{"compound": "NiNb2O6", "space_group": "Pbcn", "method": "DFT (r2SCAN)", "formation enthalpy [eV atom⁻¹]": -2.56}
{"compound": "ZnSb2O6", "space_group": "P42/mnm", "method": "DFT-PBEsol", "formation enthalpy [eV atom⁻¹]": -1.47}
{"compound": "alpha-Fe2O3", "observed": "formation enthalpy -824.2 kJ/mol (haematite, 298.15 K)", "method": "PBE+U", "formation enthalpy [eV atom⁻¹]": -1.65}
{"compound": "roquesite (CuInS2)", "observed": "formation enthalpy -221.7 kJ/mol", "method": "PBE+D3", "formation enthalpy [eV atom⁻¹]": -0.49}
{"compound": "Ti2GeC MAX phase", "space_group": "P63/mmc", "method": "r²SCAN+rVV10", "formation enthalpy [eV atom⁻¹]": -0.92}
{"compound": "SrSeO4", "space_group": "P21/c", "observed": "formation enthalpy -1143 kJ/mol, or -1.974 eV/atom (298 K)", "method": "DFT-PBE", "formation enthalpy [eV atom⁻¹]": -1.67}
{"compound": "KFeO2", "space_group": "Pbca", "observed": "formation enthalpy -691 kJ/mol (298 K, thermochemical tables)", "method": "r²SCAN0", "formation enthalpy [eV atom⁻¹]": -1.99}
{"compound": "RbCuZrS3", "space_group": "Cmcm", "method": "revPBE", "formation enthalpy [eV atom⁻¹]": -1.23}
{"compound": "BiMg2VO6", "space_group": "Pnma", "method": "revPBE+D3", "formation enthalpy [eV atom⁻¹]": -2.23}
{"compound": "rock-salt LaS", "observed": "formation enthalpy -109 kcal/mol (298 K)", "method": "BEEF-vdW", "formation enthalpy [eV atom⁻¹]": -2.18}
{"compound": "Na2Zn3(SeO3)4", "space_group": "C2/c", "method": "rVV10", "formation enthalpy [eV atom⁻¹]": -1.29}
{"compound": "rutile-type NiF2", "observed": "formation enthalpy -157.2 kcal/mol, or -2.272 eV/atom (298 K)", "method": "BLYP", "formation enthalpy [eV atom⁻¹]": -1.86}
{"compound": "stannite-type Cu2CoSnS4", "method": "PBE0", "formation enthalpy [eV atom⁻¹]": -0.58}
{"compound": "MnGeP2 chalcopyrite", "method": "HSEsol", "formation enthalpy [eV atom⁻¹]": -0.29}
{"compound": "B2 TiOs", "space_group": "Pm-3m", "method": "DFT-PBE", "formation enthalpy [eV atom⁻¹]": -0.71}
{"compound": "Pt2B", "space_group": "P63/mmc", "method": "MACE-MPA-0 (a learned potential that was trained on PBE), at its own relaxed structure and not DFT's", "formation enthalpy [eV atom⁻¹]": -0.20}
{"compound": "D019 LaAl3", "observed": "formation enthalpy -176 kJ/mol (powder, direct calorimetry)", "method": "r²SCAN0", "formation enthalpy [eV atom⁻¹]": -0.56}
{"compound": "KClO4", "space_group": "Pnma", "observed": "formation enthalpy -104 kcal/mol (298 K)", "method": "PBE+D3", "formation enthalpy [eV atom⁻¹]": -0.73}
{"compound": "CaO", "observed": "formation enthalpy -635.1 kJ/mol (cubic, 298 K)", "method": "vdW-DF2", "formation enthalpy [eV atom⁻¹]": -3.38}
{"compound": "C15 NdIr2", "observed": "formation enthalpy -202.8 kJ/mol (powder, direct synthesis calorimetry)", "method": "r²SCAN0", "formation enthalpy [eV atom⁻¹]": -0.88}
{"compound": "monoclinic NiP2", "space_group": "C2/c", "observed": "formation enthalpy -129.3 kJ/mol (298 K, relative to white phosphorus)", "method": "DFT-PBE", "formation enthalpy [eV atom⁻¹]": -0.39}
{"compound": "Ni2TiIn", "space_group": "Fm-3m", "observed": "formation enthalpy -114 kJ/mol (by high-temperature direct reaction calorimetry)", "method": "DFT (r2SCAN)", "formation enthalpy [eV atom⁻¹]": -0.37}
{"compound": "A15 Nb3Al", "observed": "formation enthalpy -77 kJ/mol (powder, 298 K, Knudsen effusion vapour pressure)", "method": "PET-OMATPES (a learned potential that was trained on r²SCAN), at its own relaxed structure and not DFT's", "formation enthalpy [eV atom⁻¹]": -0.23}
{"compound": "Ga2Sn2S5", "space_group": "Pna21", "method": "BEEF-vdW", "formation enthalpy [eV atom⁻¹]": -0.63}